Calculated properties

Crystal & Symmetry & System & lab value & Theory & Remark & Result \\
\hline
a 2-atom Ru cluster on Ru(0001), with a full layer of H in fcc hollows & - & lowest form found, including any reaction with the surface & - & PBEsol & the same calculation in r2SCAN+rVV10 missed its lab check; it reacts with the surface, and a lower structure may well be missing & energy released per atom when isolated adatoms aggregate into the cluster (positive if exothermic) 0.79 eV; formation energy per atom relative to the bulk metal 2.14 eV; E_bind per atom, free-atom reference (positive = stable) 5.63 eV \\
substitutional Pt impurity at a lattice site 1.2 Å beneath the (110) surface of Rh & - & - & - & rev-vdW-DF2 & this method missed its lab check on pure metals & ΔE_sub (Pt from Pt(s), Rh to Rh(s)) -0.15 eV; segregation energy relative to the equivalent site 5.2 Å below the surface (negative if this site is favored) -0.12 eV \\
clean Si0.5Ge0.5(001)-2×1 & - & band of the symmetric Si-Cl stretch of Cl bonded to Si (mixed with the Si-Si stretch of SiH bonded to two Cl and Si; one mode per cell) at the reacting site after the step SiH2Cl2(g) → SiHCl2* + H* (at the two atoms of one dimer (bare Si and bare Si)), cell area 2.5 nm² & - & PBEsol & the product may have lower forms & average bond length for the stretching mode 2.062 angstrom \\
the reaction SiI3N(C(CH3)(NCH3))(CH3)* → Me-amd* + SiI3* on Ni/Si-terminated NiSi(111) & - & Me-amd: N,N'-dimethylacetamidinate & - & rev-vdW-DF2 & this method missed its lab check; a lower path, on which other bonds change too, may exist; only an estimate, as no saddle converged & transition-state energy referenced to the vapour-phase reactant -0.48 eV \\
gaseous SnH(NH2) & - & name: amidohydridotin & - & PBE0-D3(BJ)//ωB97X-D3(BJ) & not checked against measurements & IP_vert 8.70 eV; adiabatic ionization potential 8.42 eV; EA_v 0.34 eV; AEA 0.56 eV; anion VDE 0.73 eV \\
W(110)/monoclinic HfO₂(010)/W(110) with an excess of 5.6 O atoms nm⁻² & - & W atom (bonded to 1 O at 2.12 Å and 8 W at 2.57 to 3.19 Å; in the electrode's outer plane) in a stack & - & PBEsol ΔSCF on r2SCAN geometries & atoms' shifts narrowly missed their lab check; one small model of the interface & Fermi-level-referenced W 4f7/2 binding energy (calibrated with one measured line) 30.95 eV; shift in W 4f binding energy from its average over the electrode's interior tungsten atoms -0.19 eV; ΔEB(W 4f, initial state) relative to the electrode interior mean -0.08 eV; screening part of the W 4f XPS chemical shift, measured from the mean peak position inside the electrode -0.11 eV \\
Al-doped wurtzite Ga₀.₇₅Sc₀.₂₅N with Al on 16.7% of cation sites & - & zero pressure, one Ga₂₈Sc₁₂Al₈N₄₈ SQS, single-domain state & - & LDA & the same calculation in r2SCAN+rVV10 missed its lab check & d33 10.9 pm/V; d31 -4.3 pm/V; d15 -3.6 pm/V; effective piezoelectric coefficient d33,f of a clamped film along c 6.73 pm/V \\
a-Si₂N₂O with NH₂, OH and NH surface densities of 1.7, 3.4 and 3.4 nm⁻² & - & reaction N-H* + BCl3 → N-BCl2* + HCl, 1.18 nm² supercell & - & optB88-vdW//r2SCAN+rVV10 & r2SCAN+rVV10 missed its lab check on barriers; includes a surface proton's move; its edge-sharing tetrahedra may be unusually reactive; one patch of a glass that a learned potential made; the slab has a lower form & activation energy from the adsorbed state 0.78 eV \\
TiCl₄ bound to hydroxylated α-Al₂O₃(0001), areal density of bridging OH 15.3/nm² & - & coverage 0.73 × 10¹⁴ cm⁻², molecular state & - & RPA@PBEsol//r2SCAN+rVV10 & not checked against measurements & adsorption energy (negative if bound) -0.87 eV \\
amorphous In-Ga-Zn oxide (In:Ga:Zn = 1:2:1) & - & H atom (neighbours Ga at 1.71 Å (which has 3 O); nearest O at 2.25 and 2.35 Å) with the most spin in its sphere at interstitial H (charge 0; as H on metal; nearest metals Ga at 1.7 Å, Ga at 2.7 Å, In at 2.9 Å, Ga at 3.0 Å and Ga at 3.1 Å) & - & LAK on r2SCAN geometries & a learned potential made the glass; this form is never the stable one in HSE06 & Fermi contact term of the ¹H hyperfine interaction 939 MHz; ¹H A-tensor principal value (smallest by absolute value) 931 MHz; ¹H hyperfine coupling tensor principal component (intermediate in magnitude) 936 MHz; ¹H hyperfine interaction along the principal axis of strongest coupling 949 MHz \\
fragmentation of NI into nitrogen and iodine atoms in the vapor phase & - & - & - & ωB97M-V//ωB97X-D3(BJ) & not checked against measurements & BDE at 0 K 1.55 eV \\
the aqueous cleavage of the Si-Si bond of Si(OH)3-SiH3 (a cluster model of silicon) by water & - & 3 further explicit waters, in pure water, an alternative to the lowest path found, associative path & - & LC-ωPBE-D3(BJ)/SMD//B3LYP-D4 & this method missed its lab check & maximum Gibbs energy rise from the reactants or any minimum to a later transition state at 25 °C 117.0 kJ mol⁻¹ \\
anatase TiO2 with 1 Ce for Ti in 8 formula units & - & stress-free, space group Cmm2, the ideal anatase cell's axes a ≤ b, single domain at 0 K and fixed strain & - & r2SCAN+rVV10 with PBEsol's Born charges and ε∞ & this method missed its lab check; a very soft mode makes the permittivity uncertain along one axis; functionals give different space groups; the cell is polar, so this may be a frozen ferroelectric's response & ⟨εs⟩ 122; static relative permittivity along the a axis 228; static εr along b 111; c-axis static dielectric constant 25.2 \\
O vacancy with added N near the amorphous Al₂O₃/amorphous InGaZnO₄ interface & - & in the amorphous Al₂O₃, 5.1 Å away from interface 2 & - & TASK & one site in one model; the same calculation in HSE06 missed its lab check & (0/-1) charge transition level above the VBM of amorphous InGaZnO₄ 1.71 eV \\
tetragonal NiLaSi & I4₁md, no. 109 & - & a = 4.18, c = 14.078 Å (powder XRD) & r2SCAN & - & unit-cell edge length a 4.193 angstrom; cell parameter along the c axis 13.948 angstrom \\
SiH3OCH3 adsorbed on Si-terminated NbSi2(10-12) & - & - & - & rev-vdW-DF2 & some starts fell apart, so it may be short-lived & r(O–Si) within the adsorbate 1.83 angstrom; length of the longest Si-H bond within the adsorbed species 1.72 angstrom \\
Gd-doped wurtzite AlN with Gd on 33.3% of cation sites & - & (0001) film, +2% epitaxial strain, one Al₃₂Gd₁₆N₄₈ SQS supercell, single-domain state & - & r2SCAN & not checked against measurements & e33 piezoelectric coefficient 2.08 C m⁻²; e31 piezoelectric coefficient -0.63 C m⁻²; e15 piezoelectric coefficient -0.29 C m⁻²; effective e31 of a clamped film -1.66 C m⁻² \\
aqueous oxidation of the Si-Si bond of SiH(OH)-SiH2 in the ring SiH(OH)(SiH2)4 (a cluster model of amorphous silicon) by HO2⁻ & - & with 3 extra water molecules treated explicitly, 1 mol L⁻¹ etchant, oxidation via a multistep mechanism & - & PBE0-D3(BJ)/SMD//B3LYP-D4 & this method missed its lab check & free energy of the pre-reaction complex with respect to the isolated reactants at 25 °C -16.5 kJ mol⁻¹; Gibbs energy of activation Δ‡G for TS1 measured from the isolated reactants (formation of the Si-O bond, 25 °C) 17.2 kJ mol⁻¹; ΔG(INT) vs. separated reactants (adduct, 25 °C) -3.5 kJ mol⁻¹; ΔG(25 °C) for separated reactants → TS2 (Si–Si and O–O cleavage with Si–O formation and H transfer) 0.8 kJ mol⁻¹; free energy of the product complex with respect to the isolated reactants at 25 °C -514.4 kJ mol⁻¹ \\
pair of neutral Cd and W atoms in vacuum & - & lowest state found, referenced to the free atoms & - & scalar-relativistic MP2 & not checked against measurements; lacks spin-orbit coupling, which matters here & interaction energy ΔE_int at 1.8 Å 9.774 eV; interaction energy ΔE_int at 2 Å 3.913 eV; interaction energy ΔE_int at 2.2 Å 1.180 eV; interaction energy ΔE_int at 2.4 Å -0.002 eV; interaction energy ΔE_int at 2.6 Å -0.431 eV \\
a single Cu adatom at an A step (with a square microfacet), with Mg in every second site of its edge, of Cu(111) & - & - & - & transition-state theory on RPBE with r2SCAN+rVV10's prefactor & the same calculation in r2SCAN+rVV10 missed its lab check on barriers; the adatom is metastable, as it's lower once it enters or rearranges the surface; the added element's arrangement is assumed; the prefactor is assumed, and may be tenfold off & rate constant k(25 °C) per path for descent of the step by the exchange mechanism 4.5e+08 s⁻¹; rate constant k(100 °C) per path for descent of the step by the exchange mechanism 2.4e+09 s⁻¹; rate constant k(250 °C) per path for descent of the step by the exchange mechanism 1.6e+10 s⁻¹; rate constant k(400 °C) per path for descent of the step by the exchange mechanism 4.8e+10 s⁻¹ \\
substitutional Ge on the Se site in freestanding 1T-PtSe₂ monolayer & - & - & - & HSE06 & a charge is only barely stable & equilibrium charge state at midgap 0.00 e; highest thermodynamically stable charge state 1 e; lower end of the range of stable charges -1 e \\
amorphous In2O3 & - & O atom (bonded to 4 In; 3.51 Å from the defect) at interstitial H (charge -1; as a hydroxyl; nearest metals In at 2.7 Å, In at 2.9 Å, In at 2.9 Å, In at 3.0 Å and In at 3.2 Å) & - & LAK on r2SCAN geometries & such values missed their lab check; a learned potential made the glass; the structure isn't a minimum in HSE06; it may ionize in a larger cell; metals trap two of the electrons, and in HSE06 such forms are almost never as stable as charge +1; includes a lasting rearrangement of the glass & NQCC C_Q for ¹⁷O 1.12 MHz \\
amorphous InGaZnO₄ (a-InGaZnO₄) & - & O atom (bonded to 1 In, 1 Ga and 1 Zn; to 1 In, 1 Ga and 2 Zn without the defect; 2.98 Å from the defect) at an O vacancy (charge +2; the missing O was bonded to 1 In and 3 Zn; nearest metals Zn at 2.2 Å, In at 2.2 Å, Zn at 2.4 Å, Zn at 2.5 Å and Zn at 3.3 Å) & - & r2SCAN & such values missed their lab check; a learned potential made the glass & NQCC C_Q for ¹⁷O 5.38 MHz; quadrupolar asymmetry parameter ηQ 0.57 \\
antiparallel bilayer of WS2 in AbA AcA stacking & - & stacking notation starts at the bottom, capitals mark anions & - & HSE06-D3(BJ) on r2SCAN+rVV10 geometries & not checked against measurements; sensitive to the layer spacing, which this method didn't relax & relative energy with respect to AbA BaB stacking 118.91 meV per unit cell \\
gas-phase reaction MoF6 + Si(NH2)3 → MoF5 + SiF(NH2)3 & - & second reactant: a molecular model of a K centre, which is a threefold Si with an unpaired electron; surface modeled: silicon nitride & - & ωB97M-V//ωB97X-D3(BJ) & not checked against measurements; the pair has a much lower bound form, so the molecule may stay on the site instead & ΔH_rxn at 298 K -347.3 kJ mol⁻¹; reaction free energy ΔG at 100 °C and 1 bar -356.1 kJ mol⁻¹; reaction free energy ΔG at 200 °C and 1 bar -358.3 kJ mol⁻¹; reaction free energy ΔG at 300 °C and 1 bar -360.4 kJ mol⁻¹; reaction free energy ΔG at 400 °C and 1 bar -362.4 kJ mol⁻¹ \\
monoclinic ZrO₂(1̄11), hydroxylated (4.5 bridging OH per nm²) & - & reaction O-H* + Ru(tmm)(CO)3 → O-Ru(CO)3(tmm·H)* (Ru(tmm)(CO)3 = tricarbonyl(trimethylenemethane)ruthenium) at a full inhibitor layer of butylphosphonic acid (bound by BuPO3H2 + OH* → PC4H10O3* + H2O; 4.5 per nm²), less one molecule per cell,, 1.33 nm² supercell, gas pressure 10 Pa & - & transition-state theory on rev-vdW-DF2//r2SCAN+rVV10 & not checked against measurements; a higher saddle may lie on the way; from a constrained structure, not a true saddle; the reference layer relaxed to a lower form; the true top may be higher; with estimated vibrations & base-10 logarithm of the unimolecular rate constant from the adsorbed state in s⁻¹ at 250 °C -18.6 \\
amorphous indium gallium zinc oxide (In:Ga:Zn = 1:4:1 in atomic ratio) with interstitial hydrogen & - & - & - & HISS & a learned potential made the glass; not checked against measurements & site-to-site standard deviation of the minimum single-hop proton migration barrier to another O, q = +1 0.28 eV \\
amorphous In-Ga oxide (In:Ga = 3:1) & - & O atom (bonded to 4 In; 2.34 Å from the defect) at an O vacancy (charge +2; the missing O was bonded to 4 In; nearest metals In at 2.4 Å, In at 2.5 Å, In at 2.6 Å, In at 3.1 Å and In at 3.2 Å) & - & LAK on r2SCAN geometries & such values missed their lab check; a learned potential made the glass; includes a lasting rearrangement of the glass & NQCC C_Q for ¹⁷O -1.76 MHz \\
V_O near the interfaces of a HfO₂/SiO₂ bilayer on Si(001) & - & 1.1 Å into the amorphous HfO2 from interface 2, the first interface of SiO2 with HfO2, at a site bonded to 3 Hf, Fermi level at the VBM of Si, against O2 molecules & - & HISS & one site in one model; not checked against measurements & formation energy of the defect with charge q = +1 5.95 eV; formation energy of the defect with charge q = 0 7.07 eV \\
β-Si₃N₄(0001) surface with 6.0 NH₂/nm² and 6.0 NH/nm² & - & reaction Hf-N-H* + SiH2Cl2 → Hf-N-SiH2Cl* + HCl (next cycle's ligand exchange; following N-H* + HfCl4 → N-HfCl3* + HCl and then N-HfCl3* + NH3 → N-HfCl2(NH2)* + HCl and then N-HfCl2(NH2)* + NH3 → N-HfCl(NH2)2* + HCl and then N-HfCl(NH2)2* + NH3 → N-Hf(NH2)3* + HCl; the grafted Hf is bonded to one N and two NH2 of the surface), 1.50 nm² surface cell & - & RPBE//r2SCAN+rVV10 & not checked against measurements; other bonds change too & reaction energy with both reactants and products at infinite separation 0.21 eV; pre-desorption reaction energy, from separated reactants to adsorbed products -0.16 eV; E_des (product) 0.37 eV \\
the gas-phase reaction Mo(MeCp)(CO)(NO) + SiH3OH → MoH(OSiH3)(MeCp)(CO)(NO) & - & second reactant: a molecular model of a lone silanol, in its smallest model; surface modeled: silica & - & ωB97X-D3(BJ) & - & entropy of activation at 298 K and 1 bar (singlet pathway, from separated reactants) -181.7 J/(mol K); zero-point energy of the singlet transition state relative to the separated reactants -4.9 kJ mol⁻¹ \\
CH₃C(O)CHCCH₂/Mo(321) & - & - & - & optB88-vdW//rev-vdW-DF2 & the same calculation in rev-vdW-DF2 missed its lab check on binding energies & harmonic-oscillator adsorption free energy at 10 Pa, 200 °C -2.95 eV; harmonic-oscillator adsorption free energy at 10 Pa, 300 °C -2.63 eV; harmonic-oscillator adsorption free energy at 10 Pa, 400 °C -2.30 eV \\